Calculated properties

Compound, Symmetry, System, Theory, Remark, Result, measured
tetragonal CsO₆Sr₂Tc, "I-4, tetragonal", -, DFT (r2SCAN), -, magnetic moment 0.00 μB per atom, -
LiLuO2, P21/m, -, hybrid DFT (HSE06), -, ΔEf -2.96 eV atom⁻¹, -
tetragonal CaF₆Ni, "P4₂/m, tetragonal", non-spin-polarized, DFT (r2SCAN), -, cell volume per atom 13.6 Å³ per atom, -
orthorhombic FeLa₃Sb₆, "C222, orthorhombic", -, DFT (r2SCAN), -, calculated density 6.76 g/cc; energy above the convex hull of competing phases 49 meV/atom; E_coh 4.06 eV atom⁻¹; DOS(EF) 0.32 per eV per atom, -
tetragonal AlCsHg₂Te₄, "I-42d, tetragonal", -, DFT-PBE, -, calculated density 4.91 g/cc; energy above the convex hull of competing phases 3 meV/atom; E_coh 2.25 eV atom⁻¹, -
hexagonal barium disilicide (BaSi₂), "P6₃/mmc, hexagonal", -, DFT (r2SCAN), -, cell volume per atom 25.3 Å³ per atom, BaSi2 (P-3m1): volume = 25.20 Å³/atom (diffraction)
cubic BrMoS, "F-43m, cubic", -, "an optimally tuned hybrid (PBE-based, with a spin-orbit correction)", -, computed band gap indirectness (E_dir − Eg) from the optimally tuned hybrid 0.02 eV, -
Sm3TlC, Pm-3m, -, DFT (r2SCAN), -, cell volume per atom 25.7 Å³ per atom, -
orthorhombic N₃Th₂V, "Immm, orthorhombic", -, DFT (r2SCAN), -, ΔEf -1.69 eV atom⁻¹, -
MnSO4, Pc, -, DFT-PBE, -, cell volume per atom 17.9 Å³ per atom, MnSO4 (Cmcm): volume = 12.09 Å³/atom (diffraction)
Co3B, Pnma, "double counting: fixed, kelvin: 600", PBEsol+DMFT at 600 K with a fixed double counting, -, "percentage of magnetic-ion-derived states at the poorer edge of the DMFT gap Eg, reported as 0 if Eg is zero or set by a wide band 0.0 %", -
orthorhombic AsBrHg₂, "Pmma, orthorhombic", -, HSE06+D3, -, computed direct band gap 1.27 eV; calculated density 7.71 g/cc, -
monoclinic Cs₂NiSe₄, "C2/m, monoclinic", -, r2SCAN+rVV10, -, computed band gap Eg 0.72 eV, -
orthorhombic iron oxychloride (FeOCl), "Pmmn, orthorhombic", -, DFT (r2SCAN), -, cell volume per atom 16.9 Å³ per atom, volume = 16.47 Å³/atom (diffraction)
tetragonal AuEu₂Pd₅, "P4/mmm, tetragonal", -, r2SCAN+U, -, ΔE(2+ → 3+) -0.38 eV per ion; volume reduction of the trivalent state relative to the divalent state 3.9 %, -
tetragonal BaLi₂Se₄Si, "I-42m, tetragonal", -, r2SCAN+rVV10, -, ΔEf -1.42 eV atom⁻¹, -
rhombohedral LiLuO₆Ti₂, "R3, rhombohedral", -, DFT (r2SCAN), -, ΔEf -3.34 eV atom⁻¹, -
tetragonal potassium hexachlorotantalate(V) (KTaCl₆), "I-4, tetragonal", -, "G0W0 from r2SCAN, before the exciton", -, computed G0W0 band gap without excitonic effects 5.30 eV, -
tetragonal NaSn₂Tl, "I4/mmm, tetragonal", -, the RPA on formation and cohesion (on PBEsol's orbitals), from white Sn, RPA-calculated E_form -0.11 eV atom⁻¹, -
tetragonal H₂MgO₂, "I4₁/amd, tetragonal", -, vdW-DF-cx, -, magnetic moment 0.00 μB per atom, -
tetragonal AlCuSe₄Zn₂, "I-42m, tetragonal", -, DD-r2SCANH with spin-orbit coupling, -, "bandgap difference (lowest direct − fundamental, DD-r2SCANH) 0.00 eV", -
MnCuGe, F-43m, "double counting: fixed, kelvin: 600", "PBEsol+DMFT at 600 K with a fixed double counting, paramagnetic", -, energy gap from paramagnetic DMFT 0.0 eV; largest persistent on-site moment along one axis in the paramagnetic DMFT solution 3.6 μB; maximum DMFT instantaneous local moment √⟨m_z²⟩ 3.77 μB, -
CsFeCl4, Cmcm, -, r2SCAN+U+rVV10, -, calculated density 3.07 g/cc, "CsFeCl4 (BaSO4 type, Pnma): density = 2.74 g/cm³ (single crystal)"
γ-copper(I) bromide, -, -, HSEsol, -, magnetic moment 0.00 μB per atom, -